{"compound": "silver monoiodide", "space_group": "Fm-3m", "method": "hybrid DFT (HSE06)", "calculated direct gap E_g^dir [eV]": 3.43, "measured": "AgI (P63mc): band gap = 2.8 eV"}
{"compound": "O8Os3Ta", "space_group": "Immm", "method": "DFT (r2SCAN)", "shear modulus of elasticity [GPa]": 100.7, "Young's modulus of elasticity [GPa]": 271}